Crystal & Symmetry & System & measured & Functional & Volume [Å³ per atom] \\
\hline
CuAlF4 & P-43m & at 6 GPa & - & r2SCAN meta-GGA & 13 \\
ErZrBi & P4/nmm & - & - & HSE06 hybrid DFT & 28 \\
WRh2Al & P4/mmm & +1% biaxial strain in the (100) plane & - & SCAN & 14 \\
KBiNb₂O₆ & I4̄2m, tetragonal & - & - & DFT-LDA & 13 \\
Ni₃Mo₂Al & P4/mmm, tetragonal & - & - & MACE-MPA-0 (machine-learned potential) & 13 \\
Hf4CrN5 & R-3m & - & - & DFT (PBEsol) & 11 \\
LuI₃O₉ & P2₁/c, monoclinic & - & - & HSE06 hybrid DFT & 16 \\
LiMgPtBi & F-43m & - & - & LAK & 19 \\
NbPd₇ & Fm3̄m, cubic & at 3 GPa & - & DFT-LDA & 14 \\
Zn6STe5 & P3m1 & +1.5% biaxial strain in the (10-10) plane & - & DFT (PBEsol) & 27 \\
Mg₂La₃YO₈ & Amm2, orthorhombic & - & - & DFT (PBEsol) & 13 \\
SrTaO3 & I4/mcm & - & - & SevenNet-0 (machine-learned potential) & 13 \\
Zr₃TaNb₈ & R3m, rhombohedral & +0.5% biaxial strain in the (10-10) plane & - & HSE06 hybrid DFT & 20 \\
MgZn₅Se₆ & R32, rhombohedral & - & - & r2SCAN meta-GGA & 23 \\
Zr₂W₂N₃ & C2/m, monoclinic & - & - & PET-OMat-S (machine-learned potential) & 13 \\
Si5CSn4 & R3m & +1% biaxial strain in the (11-20) plane & - & DFT (PBEsol) & 24 \\
AuPAs & P2₁3, cubic & - & - & r2SCAN+SOC & 19 \\
SrBaNb₂O₆ & P4/mmm, tetragonal & - & - & SevenNet-l3i5 (machine-learned potential) & 14 \\
Ga₄SnSe₈ & R3m, rhombohedral & - & - & PET-MAD-S 1.6 (machine-learned potential) & 24 \\
C₄H₈N₂S₂ & C2/c, monoclinic & at 2 GPa & C4H8N2S2 (C2/c) at ambient pressure: volume = 9.57 Å³/atom (273 K, diffraction) & HSE06+D3 & 9 \\
BaMgMnO₄ & I4mm, tetragonal & - & - & r2SCAN meta-GGA & 13 \\
Al₃Ga & Pm3̄m, cubic & - & - & r2SCAN meta-GGA & 16 \\
LaY₂O₄ & Cmcm, orthorhombic & - & - & DFT (PBEsol) & 14 \\
vanadium carbide (VC) & P6₃/mmc, hexagonal & started as wurtzite & VC (Fm-3m): volume = 9.14 Å³/atom (diffraction) & r2SCAN meta-GGA & 10 \\
YAgSi & P6₃/mmc, hexagonal & - & - & DFT-LDA & 20 \\
Hf₂MoSnTe₆S₂ & P2/m, monoclinic & - & - & r2SCAN+rVV10 & 29 \\
Ti₃CrCN & Amm2, orthorhombic & spins parallel & - & DFT-LDA & 11 \\
K₅PdAgO₂ & P4/mmm, tetragonal & - & - & GAM & 31 \\
C₁₀H₆Cl₂N₂S₂ & P1̄, triclinic & at 3 GPa & C10H6Cl2N2S2 (P-1) at ambient pressure: volume = 12.72 Å³/atom (153 K, diffraction) & rVV10 & 11 \\
Nb5Ag2 & I4/mmm & +2.4% biaxial strain in the (110) plane & - & DFT (PBEsol) & 18 \\
Al7NSb6 & I-4m2 & - & - & HSE06 hybrid DFT & 25 \\
Pt₇Ni₅ & Pmm2, orthorhombic & +2% biaxial strain in the (010) plane & - & PET-OMat-S (machine-learned potential) & 14 \\